1. hexagonal diamond Si [P63/mmc]: r2SCAN electron effective mass mn* (density of states) 1.1 m_0, effective density of states in the conduction band at 300 K 2.7e+19 cm^-3, CB1–CB2 separation 1.22 eV, effective hole mass 0.40 m_0, density-of-states mass md* for holes 0.64 m_0, Nv at 300 K 1.3e+19 cm^-3 [measured: Si (phase not stated): hole mass 0.16 m_e (smallest effective mass)]
2. KCu(CO3)F [Pmc21]: r2SCAN+U mean Cu spin magnetic moment including the spin polarization it induces 1 Bohr magnetons
3. TaO [Pm-3m]: r2SCAN average volume of tantalum atoms by Bader partitioning 13.7 Å3, average volume of oxygen atoms by Bader partitioning 11.1 Å3
4. YOF [Pnma]: r2SCAN enthalpy of formation -4.2 eV atom⁻¹ [measured: YOF (R-3m): formation enthalpy -1235 kJ/mol, or -4.266 eV/atom (powder, 298 K, oxide melt drop solution calorimetry)]
5. Mg3Si4O10(OH)2 [P-1]: r2SCAN+rVV10 shifted to the HSE06 gap refractive index n (λ → ∞) 1.56, electronic dielectric constant 2.44, real refractive index (589 nm) 1.57, Δn (long-wavelength limit) 0.001, 589 nm birefringence 0.000, Abbe value 88 [measured: refractive index 1.59 (talc, at 589 nm, anisotropic crystal), size of the birefringence 0.05 (talc, at 589 nm, gamma minus alpha)]
6. SrCaB12 [P4/mmm]: r2SCAN boron 2p occupation number per atom 2.5, barycentre of the filled part of the B 2p band referenced to the Fermi energy -4.48 eV
7. YMg [Cmmm]: r2SCAN yttrium 4d occupation number per atom 2.4, barycentre of the filled part of the Y 4d band referenced to the Fermi energy -0.99 eV
8. Cs2EuF5 [C2/m]: r2SCAN me* along b 14 m_0